Computed values

formula; space group; system; expt.; method; remark; result
2H graphite (C); -; freestanding sheet, layer count 3; C (graphene, P63/mmc): work function = 4.34 eV (monolayer, film); DFT-LDA; doubtful; E_vac − E_F 4.45 eV
zinc-blende CuBr (110) surface; -; 8.1 Å thick film; -; HSE; -; EA 3.34 eV
SrCaF4; No. 123; -; -; PBE+D3(BJ); -; computed electronic band gap 6.83 eV
PbCdSSe; No. 160; In_Pb, substituted fraction x = 1/7; -; MACE-MPA-0 (machine-learned potential); -; substitutional energy 0.14 eV
Re2MoO9; No. 65; F_O (site 3 of 4), F doping level: 5.56%; -; GGA-PBEsol; doubtful; N(E) within ~0.4 eV of E_F 0.356 states/eV per atom
In2GaS3; -; sheet; -; GGA-PBE; -; computed electronic band gap 1.72 eV
In2PAs; No. 115; neutral V_As, cell size N_atoms = 32; -; PBE0; -; "net spin magnetization integrated over the cell 1 Bohr magnetons; maximum spin magnetic moment on a single atom 0.054 Bohr magnetons"
L12 CuNi3; -; -; -; PET-OMat-S (machine-learned potential); -; atomic volume 11.0 Å³ per atom
BN; P-6m2; O substituting for N (site 2 of 2), 1 in 18; undoped BN (P-6m2): optical gap = 6.04 eV (deep-UV cryogenic micro-photoluminescence of the exciton); rev-vdW-DF2; -; "computed largest gap near E_F 4.127 eV; computed gap between the highest occupied and lowest unoccupied levels 0.000 eV"
Cd6ZnHg3Se2Te8; No. 5; -; -; Stillinger-Weber (force field); -; "transverse elastic wave velocity in the polycrystal 1.737 km/s; θ_D from elastic constants 182.2 K"
LaCuOS; No. 129; Se_S, substituted fraction x = 1/8; -; AM05; doubtful: it includes the strain energy of another functional's geometry; substitutional energy 0.15 eV
ZrTiSi2 (010) surface; No. 26; 5.1 Å thick film; -; DFT-LDA; -; "average nearest-neighbor distance ⟨d_NN⟩ 2.489 Å; slab thickness between the outermost nuclei 4.173 Å; smallest interatomic separation 2.372 Å"
InGa3C3 (11-20) surface; No. 187; 6.9 Å thick film; -; WC; -; N(E) within ~0.2 eV of E_F 0.267 states/eV per atom
CoAg2Al5; No. 164; Ga_Al (next to 3 Ag and 9 Al), substituted fraction x = 1/20; -; GGA-PBE; -; substitutional energy 0.08 eV
pyrite-type SnO2; Pa-3; -; SnO2 (P42/mnm): band gap = 3.6 eV (bulk); HSE03; -; computed minimum vertical band gap 2.350 eV
GeHf2O6; No. 21; -; -; r²SCAN; -; atomic volume 21.7 Å³ per atom
beta-Si3N4; P63/m; (0001) surface, 5.8 Å film; -; GGA-PBEsol; -; "average nearest-neighbor distance ⟨d_NN⟩ 1.663 Å; slab thickness between the outermost nuclei 4.835 Å; smallest interatomic separation 1.612 Å"
NaLi3I4; No. 221; -; -; SevenNet-0 (machine-learned potential); -; atomic volume 29.3 Å³ per atom
InSe; No. 160; freestanding sheet, layer count 3; -; PET-MAD-S 1.6+D3(BJ) (machine-learned potential); -; cleavage energy 0.32 J/m2
LaPd2AsP; I4mm; -; -; r²SCAN; -; "N(E) within ~0.4 eV of E_F 0.303 states/eV per atom; enthalpy of mixing ΔH_mix from the I4/mmm end members LaPd2As2 and LaPd2P2 -0.356 meV atom⁻¹"
FeB-type HfSi (100) surface; -; 13.8 Å thick film; -; r²SCAN; doubtful: it includes the strain energy of another functional's geometry; surface energy γ 2.58 J/m2
LiAgCl2; No. 166; -; -; GGA-PBEsol; -; "length of lattice vector a 3.663 Å; cell parameter along the c axis 21.92 Å"
Fe2CoPd (110) surface; No. 123; 7.6 Å thick film; -; GGA-PBE; -; E_vac − E_F 4.39 eV
Al5GaSb6 (010) surface; No. 8; 19.8 Å thick film; -; r²SCAN; -; computed electronic band gap 0.93 eV
B2 NiMn; -; -; volume = 13.23 Å³/atom (diffraction); GGA-PBEsol; -; atomic volume 11.8 Å³ per atom
LaTi3Si4; No. 6; neutral V_Si (site 2 of 4), cell size N_atoms = 32; -; DFT-LDA; -; "average outward displacement of the defect's nearest neighbors -0.056 Å; displacement d_max of the most displaced host atom 0.621 Å"
WSeTe; No. 160; -; -; DFT-LDA; -; computed minimum vertical band gap 1.465 eV
HfZrS4; No. 164; Sb_S (next to 3 Hf), substituted fraction x = 1/16; -; rSCAN; doubtful: the moment doesn't fit the electron count, so bands are partly filled on this k-mesh; "net spin magnetization integrated over the cell 0.556 Bohr magnetons; maximum spin magnetic moment on a single atom 0.136 Bohr magnetons"
PbSnSe2; No. 166; -; -; GGA-PBE; doubtful: it includes the strain energy of another functional's geometry; heat of formation -0.48 eV/atom
Al4Sb3As; No. 215; neutral As_i, cell size N_atoms = 32; -; GGA-PBEsol; -; displacement d_max of the most displaced host atom 1.290 Å
InAl2P3; No. 156; -; -; rVV10; -; "length of lattice vector a 3.605 Å; cell parameter along the c axis 10.74 Å; density 3.597 g/cm3; average nearest-neighbor distance ⟨d_NN⟩ 2.569 Å; average layer-to-layer distance 10.74 Å"
L12 AuAg3; No. 221; Zn_Au, substituted fraction x = 1/8; -; r²SCAN; -; N(E) within ~0.4 eV of E_F 0.262 states/eV per atom